DFT results

- Ag: GFN1-xTB (tight binding) incompressibility 112 GPa [lab value: bulk modulus 100.7 GPa (fcc)]
- PtNi5 (P2/m), +2.25% uniaxial strain along [010]: PBE calculated VBM–CBM gap 0.00 eV
- lanthanum bismuth iron oxide LaBi$_2$FeO$_6$ (R3, no. 146), under 20 GPa: LDA magnetic moment per atom 0.50 μB per atom
- ordered WSe$_{0.25}$S$_{1.75}$ (Cm, no. 8): PBE calculated E$_g$^dir 1.534 eV
- barium lead zirconium oxide BaPbZr$_2$O$_6$ (Cm, no. 8), -0.75% biaxial strain parallel to (100): SevenNet-l3i5 (machine-learned potential) V/N 15.2 Å^3/atom
- Al6N5P (P3m1), -1% biaxial strain in the (0001) plane: PBEsol ε$_{zz}$ (z normal to the (0001) plane) 0.631 %
- ordered In$_{0.25}$Ga$_{0.25}$Al$_{0.5}$N (P-42m, no. 111): PBE V/N 12.3 Å^3/atom
- tantalum titanium silicide TaTi$_3$Si$_4$ (Pmmm, no. 47): r2SCAN DOS within ~0.2 eV of E$_F$ 0.560 states/eV per atom
- rutile HfO$_2$: LDA (remark: doubtful: it includes the strain energy of another functional's geometry) energy per atom referenced to the Pbca structure 69.83 meV/atom
- molybdenum aluminum germanide MoAlGe (P3$_2$12, no. 153): PBEsol cell length a 4.804 Å, c lattice constant 6.665 Å, crystallographic density D$_x$ 7.314 g/cm3, average nearest-neighbour interatomic distance 2.614 Å, shortest center-to-vertex distance in the Ge coordination polyhedron 2.612 Å, d$_{max}$ from Ge to its first coordination shell 2.788 Å
- PbGe$_4$Se$_3$Te$_2$ (R3m, no. 160), +2.4% biaxial strain parallel to (0001): r2SCAN V/N 27.0 Å^3/atom
- normal spinel MgGa$_2$O$_4$, +1.5% biaxial strain parallel to (001): LDA E$_{strained}$ − E$_{unstrained}$ 2.689 meV/atom, average of the two in-plane principal stresses (tension taken as positive) 3.018 GPa
- vanadium molybdenum carbide VMoC$_2$ (P4/mmm, no. 123), constrained to the TaMoC$_2$ lattice: PBEsol DOS within ~0.2 eV of E$_F$ 0.674 states/eV per atom, avg. Fermi velocity v$_F$ 4.631 10⁵ m/s
- ordered Zr$_{0.4}$Hf$_{0.6}$N (I4/mmm, no. 139): PET-OMat-S (machine-learned potential) incompressibility 247 GPa
- Hf$_3$CN$_2$ (Immm, no. 71), constrained to the Ti$_3$CN$_2$ lattice: PBEsol DOS within ~0.2 eV of E$_F$ 0.215 states/eV per atom
- ordered IrSi$_{0.25}$Ge$_{0.75}$ (R3, no. 146): PBEsol Voigt–Reuss–Hill shear modulus 65.38 GPa, Young's modulus (Voigt–Reuss–Hill average) 179.8 GPa, elastic stiffness c11 316.1 GPa, elastic stiffness c12 195.0 GPa, elastic stiffness c13 199.0 GPa, elastic stiffness c33 337.1 GPa
- AlPS4 (I222): GW (G0W0 from PBE) calculated VBM–CBM gap 4.05 eV
- Al$_2$NP (Pmc2$_1$, no. 26): PBE+D4 (remark: without LO-TO splitting) highest optical phonon frequency at Γ 668 cm⁻¹
- BaZnC$_2$O$_6$ (R-3m, no. 166): MACE-MPA-0 (machine-learned potential) V/N 13.0 Å^3/atom
- barium aluminum zirconium selenide BaAl$_2$ZrSe$_6$ (I-42m, no. 121): LAK calculated VBM–CBM gap 0.15 eV
- MAX-phase Mo$_2$GaC, +0.75% biaxial strain parallel to (0001): PBEsol ε$_{zz}$ (z normal to the (0001) plane) -0.856 %
- KSn2Cl5 (I4/mcm), at 2 GPa: PBE (V − V$_0$)/V$_0$ -11.63 %
- Nb-Mo-Pt compound NbMoPt$_2$ (Pm, no. 6): LAK DOS within ~0.2 eV of E$_F$ 0.798 states/eV per atom
- cesium nitride CsN$_2$ (I4/mmm, no. 139): PET-OMAD-S (machine-learned potential) (remark: without LO-TO splitting) highest optical phonon frequency at Γ 1928 cm⁻¹
- In$_5$Sb$_4$Bi (I-4m2, no. 119): PBE ΔE$_f$ -0.09 eV/atom
- rubidium silver oxide RbAgO (I4/mmm, no. 139): PBE cell length a 10.20 Å, c lattice constant 5.906 Å, crystallographic density D$_x$ 4.524 g/cm3, average nearest-neighbour interatomic distance 2.341 Å [lab value: a = 10.025, c = 5.67 Å (diffraction)]
- ordered Cd$_{0.5}$Zn$_{0.5}$S$_{0.5}$Se$_{0.5}$ (R3m, no. 160), constrained to the HgZnSSe lattice: PBE average nearest-neighbour interatomic distance 2.452 Å, average distance from the Cd site to its 4 nearest neighbors 2.595 Å
- ordered InAs$_{0.75}$P$_{0.25}$ (P-43m, no. 215): PBE (remark: doubtful) lowest zone-center optical phonon frequency (negative if imaginary) 51.20 cm⁻¹
- Mn-Fe-Ga compound Mn$_3$Fe$_3$Ga$_2$ (Amm2, no. 38), +3% biaxial strain parallel to (010): SevenNet-0 (machine-learned potential) E$_{strained}$ − E$_{unstrained}$ 11.55 meV/atom, average of the two in-plane principal stresses (tension taken as positive) 4.930 GPa
- ordered Al$_{0.5}$In$_{1.5}$O$_3$ (R3, no. 146), -1.6% biaxial strain parallel to (0001): PET-OMat-S (machine-learned potential) E$_{strained}$ − E$_{unstrained}$ 6.873 meV/atom, average of the two in-plane principal stresses (tension taken as positive) -5.659 GPa
- ZrPtSe4 (P2/m), at 1 GPa: r2SCAN+D3(BJ) cell length a 5.950 Å, lattice parameter b 3.748 Å, c lattice constant 6.117 Å, crystallographic density D$_x$ 7.336 g/cm3, average nearest-neighbour interatomic distance 2.569 Å, shortest center-to-vertex distance in the Se coordination polyhedron 2.537 Å
- CoNiTe2 (P-3m1), at 10 GPa: PBE cell length a 3.876 Å, c lattice constant 5.142 Å, crystallographic density D$_x$ 9.255 g/cm3, average nearest-neighbour interatomic distance 2.560 Å, shortest center-to-vertex distance in the Ni coordination polyhedron 2.571 Å, d$_{max}$ from Ni to its first coordination shell 2.606 Å